DFT results

Crystal	Space group	Case	Functional	Remark	Highest Γ-point phonon frequency [cm⁻¹]	lab value
HfZrS4	P2/m, #10	-	PBE+D3(BJ)	without LO-TO splitting	329	-
Zr2Ta3	R-3m, #166	-	EAM (force field)	without LO-TO splitting	207	-
Cu2PdSn	Fm-3m, #225	-	PET-OMat-S (machine-learned potential)	without LO-TO splitting	181	-
Co2Ag2AlAs	P3m1, #156	-	PET-OMat-S (machine-learned potential)	without LO-TO splitting	353	-
LiYF4	R-3m, #166	-	PET-MAD-S 1.6 (machine-learned potential)	without LO-TO splitting	476	LiYF4 (I41/a): highest zone-centre phonon = 447 cm⁻¹ (Raman)
W4Ta3	C2/m, #12	-	EAM (force field)	without LO-TO splitting	195	-
TaRhCo2	P4/mmm	-0.75% biaxial strain in the (100) plane	PET-OMat-S (machine-learned potential)	without LO-TO splitting	250	-
SnS2	Fd-3m, #227	+1% [110] uniaxial strain	r2SCAN meta-GGA	without LO-TO splitting	321	unstrained SnS2 (P-3m1): highest zone-centre phonon = 339 cm⁻¹ (single crystal, room-temperature far-infrared reflectivity)
WRe	Cmmm, #65	-	r2SCAN meta-GGA	without LO-TO splitting	198	-
CoTe	P63/mmc, #194	-	PET-OMat-S (machine-learned potential)	without LO-TO splitting	216	-
Rb5CuSe3	P-62m, #189	biaxial ε_∥ = +2%, (11-20) plane	GGA-PBE	without LO-TO splitting	170	-
HfZrO4	P-4m2, #115	biaxial ε_∥ = +1%, (001) plane	SevenNet-0 (machine-learned potential)	without LO-TO splitting	612	-
CaMnBiBr	Pmm2, #25	-	MACE-MPA-0 (machine-learned potential)	not the ground state; doubtful: it relaxed to a cell whose proportions differ from the given one's by over 8%; without LO-TO splitting	224	-
MnNbGa2	Pmn21, #31	-	PET-OMat-S (machine-learned potential)	not the ground state; without LO-TO splitting	252	-
Ca4SbBiO	I4mm, #107	-	MACE-MPA-0 (machine-learned potential)	without LO-TO splitting	291	-
In2SeS	P-6m2, #187	-	PET-OMAD-S+D3(BJ) (machine-learned potential)	without LO-TO splitting	283	-